We ran hybrid DFT (HSE06) on FeSbSe in P2₁/c and found that its calculated minimum direct band gap is 1.45 eV.

We ran hybrid DFT (HSE06) on germanium arsenide in P-3m1 and found that its calculated minimum direct band gap is 0.54 eV. In experiments on GeAs (monoclinic layered, C2/m), the band gap is 0.8 eV (single crystal, 77 K, scanning tunnelling spectroscopy).

We ran hybrid DFT (HSE06) on LiBTe₂ in I-42d and found that its calculated minimum direct band gap is 1.88 eV, its calculated E_gap with SO coupling is 1.72 eV, its D_calc is 4.90 g/cc and its energy relative to the most stable decomposition products is 164 meV/atom.

We ran hybrid DFT (HSE06) on Tl₂MgF₄ in I4/mmm and found that its calculated minimum direct band gap is 4.74 eV.

We ran hybrid DFT (HSE06) on La₃Bi₂ThHO₃ in Pmm2 and found that its calculated minimum direct band gap is 0.20 eV, its D_calc is 8.53 g/cc and its energy relative to the most stable decomposition products is 39 meV/atom.

When GdCuO2 in P63/mmc is calculated with hybrid DFT (HSE06), the calculated minimum direct band gap is 4.03 eV and the calculated E_gap with SO coupling is 3.86 eV.

We ran hybrid DFT (HSE06) on Cd2(CN2)F2 in P-3m1 and found that its calculated minimum direct band gap is 3.36 eV, its D_calc is 5.35 g/cc and its energy relative to the most stable decomposition products is 69 meV/atom.

When Cu2GaAlO4 in R-3m is calculated with hybrid DFT (HSE06), the calculated minimum direct band gap is 3.89 eV and the calculated E_gap with SO coupling is 2.87 eV. As measured, CuAl0.5Ga0.5O2 (alloy, R-3m) has a band gap of 2.84 eV (optical absorption).

We ran hybrid DFT (HSE06) on ZnGa₂SnP₄ in P-42m and found that its calculated minimum direct band gap is 1.63 eV and its calculated E_gap with SO coupling is 1.50 eV.

When CsSbP₂S₆ in P3 is calculated with r2SCAN+rVV10, the calculated minimum direct band gap is 2.45 eV.

We ran hybrid DFT (HSE06) on TlAlSe₂ in I4/mcm and found that its calculated minimum direct band gap is 1.03 eV and its calculated E_gap with SO coupling is 0.79 eV.

We ran hybrid DFT (HSE06) on TiNbVO₆ in C2/m and found that its calculated minimum direct band gap is 2.60 eV.

We ran hybrid DFT (HSE06) on Na₅Nd₄Ge₄O₁₆F in I-4 (remark: 4f levels left out) and found that its calculated minimum direct band gap is 5.62 eV.

We ran hybrid DFT (HSE06) on silver indium sulfide in P-4m2 and found that its calculated minimum direct band gap is 1.31 eV. In experiments on AgInS2 (chalcopyrite, I-42d), the band gap is 1.9 eV (direct, at unspecified low temperature, electroreflectance).

When LiGaAl2SnAs4 in R3m is calculated with hybrid DFT (HSE06), the calculated minimum direct band gap is 1.92 eV.

We ran hybrid DFT (HSE06) on CdTe₂ in Cc and found that its calculated minimum direct band gap is 1.12 eV.

When Bi₂Re₂O₇ in Fd-3m is calculated with DFT (r2SCAN), the calculated minimum direct band gap is 0.94 eV and the calculated E_gap with SO coupling is 0.46 eV.

When Ag₂CdP₈ in P2₁/c is calculated with hybrid DFT (HSE06), the calculated minimum direct band gap is 1.41 eV.

We ran hybrid DFT (HSE06) on LiBaYMg₂Ag₂Sb₄ in P2₁/m and found that its calculated minimum direct band gap is 0.43 eV.

We ran hybrid DFT (HSE06) on PtVB₅P₆O₂₆ in P2 and found that its calculated minimum direct band gap is 2.17 eV.

We ran hybrid DFT (HSE06) on Na₂TiTeSe₂ in C2/m and found that its calculated minimum direct band gap is 1.21 eV.

When Ru2SiS4 in Fd-3m is calculated with hybrid DFT (HSE06), the calculated minimum direct band gap is 0.88 eV and the calculated E_gap with SO coupling is 0.47 eV.

When MgZn₃S₄ in P-43m is calculated with hybrid DFT (HSE06), the calculated minimum direct band gap is 3.57 eV. Experimentally, Zn0.75Mg0.25S (alloy, P63mc) has a band gap of 3.95 eV (film, 300 K, optical transmission).

When WMoO₆ in R3 is calculated with hybrid DFT (HSE06), the calculated minimum direct band gap is 3.31 eV.

We ran hybrid DFT (HSE06) on Pb₂Te₇O₁₆ in C2 and found that its calculated minimum direct band gap is 3.87 eV, its calculated E_gap with SO coupling is 3.80 eV, its D_calc is 5.41 g/cc and its energy relative to the most stable decomposition products is 61 meV/atom.

When Zn₃H₂I₄ in C2/c is calculated with hybrid DFT (HSE06), the calculated minimum direct band gap is 3.89 eV, the calculated E_gap with SO coupling is 3.45 eV, the D_calc is 3.93 g/cc and the energy relative to the most stable decomposition products is 45 meV/atom.

When MgCdSb₂ in P2₁/c is calculated with r2SCANh, the calculated minimum direct band gap is 1.44 eV, the D_calc is 5.48 g/cc and the energy relative to the most stable decomposition products is 32 meV/atom.

We ran hybrid DFT (HSE06) on Sm₆MoO₁₂ in R-3 (remark: 4f levels left out) and found that its calculated minimum direct band gap is 3.56 eV.

We ran hybrid DFT (HSE06) on tantalum borate in I4₁/a and found that its calculated minimum direct band gap is 4.91 eV.

When NaGaI₄ in I-4 is calculated with hybrid DFT (HSE06), the calculated minimum direct band gap is 4.17 eV, the D_calc is 3.31 g/cc and the energy relative to the most stable decomposition products is 16 meV/atom.

When 3R-CuRhO₂ is calculated with r2SCAN+U, the calculated minimum direct band gap is 1.45 eV.

When Al₂GeSiTe₂ in R3m is calculated with hybrid DFT (HSE06), the calculated minimum direct band gap is 1.62 eV.